{"formula": "Sc2RuNi", "sg": "Fm-3m", "xc": "DFT-PBEsol", "volume [Å³/atom]": 15.5}
{"formula": "FeCo", "sg": "Amm2", "xc": "HSE12", "remark": "doubtful: it relaxed to a cell whose proportions differ from the given one's by over 8%", "volume [Å³/atom]": 12.8, "observed": "FeCo (Pm-3m): volume = 11.66 Å³/atom (diffraction)"}